Calculated properties

[r²SCAN] tetragonal WFe₅Al₄ intermetallic (P4/mmm): volume per atom = 12.8 Å^3/atom
[r²SCAN] rhombohedral Ga₄Al₂PAs₅ (R3): volume per atom = 22.4 Å^3/atom
[PBEsol] WMo2O6 (P42/mnm): volume per atom = 10.9 Å^3/atom
[PET-OMat-S (machine-learned potential)] Ag2AlGaTe4 (Pc): volume per atom = 32.0 Å^3/atom
[PBEsol] orthorhombic ruthenium cobalt aluminum silicide RuCo₄Al₄Si (Amm2): volume per atom = 11.5 Å^3/atom
[PBEsol] tetragonal Li₄SO (P4/mmm): volume per atom = 11.4 Å^3/atom
[r²SCAN] orthorhombic scandium tin sulfide Sc₄SnS₃ (Cmmm): volume per atom = 19.6 Å^3/atom
[SevenNet-0 (machine-learned potential)] Na2SeS (P63mc): volume per atom = 24.4 Å^3/atom
[vdW-DF-cx] triclinic K₂SeSO₈ (P1): volume per atom = 15.5 Å^3/atom
[LDA] cubic tin sulfide SnS₂ (Fd3̄m): volume per atom = 22.7 Å^3/atom
[SevenNet-l3i5 (machine-learned potential)] hexagonal ScCo₂ intermetallic (P6₃/mmc): volume per atom = 13.6 Å^3/atom [experimental value: ScCo2 (Fd-3m): volume 13.63 Å³/atom (diffraction)]
[SevenNet-l3i5+D3(BJ) (machine-learned potential)] Zn2Ge2P3As (C2): volume per atom = 20.4 Å^3/atom
[r²SCAN] Ba3SiS3O2 (Cmm2): volume per atom = 25.6 Å^3/atom
[PET-OMat-S (machine-learned potential)] La2PdCuGe2 (P-6m2): volume per atom = 22.8 Å^3/atom
[SOGGA11] cubic Cu₆BiPS₈ (F4̄3m): volume per atom = 18.9 Å^3/atom
[rigid-ion Morse (force field)] orthorhombic barium strontium titanium oxide Ba₅SrTi₄O₁₄ (Amm2): volume per atom = 14.1 Å^3/atom
[HSE06] orthorhombic barium palladium chloride BaPdCl₄ (Pbcn): volume per atom = 28.1 Å^3/atom [experimental value: volume 27.02 Å³/atom (diffraction)]
[PBEsol] monoclinic YSc₂WHf₃N₈ (C2/m): volume per atom = 12.1 Å^3/atom
[r²SCAN] tetragonal strontium bismuth oxide Sr₅Bi₂O₂ (P4/mmm): volume per atom = 29.1 Å^3/atom
[MS-B86bl] CsRbC2O2 (Cmcm): volume per atom = 22.0 Å^3/atom
[r²SCAN] Be4Sn4P4BiSb3 (P1): volume per atom = 23.9 Å^3/atom
[PBEsol] orthorhombic scandium copper boride ScCuB (Cmcm): volume per atom = 12.2 Å^3/atom
[PBEsol] monoclinic Ba₃In₂As₃P (Cm): volume per atom = 29.8 Å^3/atom
[PBEsol] monoclinic Ga₄AlBN₄Bi₂ (Cm): volume per atom = 16.1 Å^3/atom